First-principles data

PCl₃ (phosphorus trichloride) (P1̄, #2) by HSE06+D3(BJ) → bulk modulus B 7 GPa
In₂GaAl₂Sb₅ (Imm2, #44) by DFT-LDA → bulk modulus B 52 GPa
CdO (cadmium oxide) (P4₂/mnm, #136) by DFT (PBEsol) → bulk modulus B 92 GPa [expt.: CdO (Fm-3m): bulk modulus = 147 GPa (powder, high-pressure X-ray diffraction)]
In₃GaSe₂S₂ (Cm, #8) by HSE06+D3(BJ) → bulk modulus B 39 GPa
GaPOS₃ (P1, #1) by SevenNet-0 (machine-learned potential) → bulk modulus B 22 GPa
Lu2Sc4TaO12 (P1) by DFT (PBEsol) → bulk modulus B 170 GPa
InGeAlTe₃ (P3m1, #156) by SevenNet-0 (machine-learned potential) → bulk modulus B 32 GPa
Hg₄SnSe₅ (I4/mmm, #139) by MACE-MPA-0 (machine-learned potential) → bulk modulus B 50 GPa
Hf₂V₂CN₃ (P4/mmm, #123) by DFT (PBEsol) → bulk modulus B 275 GPa
zincblende beryllium oxide by r2SCAN meta-GGA → bulk modulus B 221 GPa [expt.: BeO (P63mc): bulk modulus = 220.1 GPa (adiabatic)]
MgAg₂GeSe₄ (I4̄, #82) by PET-MAD-S 1.6 (machine-learned potential) → bulk modulus B 47 GPa
TiTaNbAl₉ (Fmm2, #42) by MACE-MPA-0 (machine-learned potential) → bulk modulus B 150 GPa
CoTe (cobalt(II) telluride) (P6₃/mmc, #194) by DFT (PBEsol) → bulk modulus B 135 GPa
CsRbSn₂O₃ (C2, #5) by MACE-MPA-0 (machine-learned potential) → bulk modulus B 16 GPa
TiRu₂RhAl₂ (P4mm, #99) by PET-OMat-S (machine-learned potential) → bulk modulus B 194 GPa
WMo₂Ru₅ (Fmm2, #42) by DFT (PBEsol) → bulk modulus B 319 GPa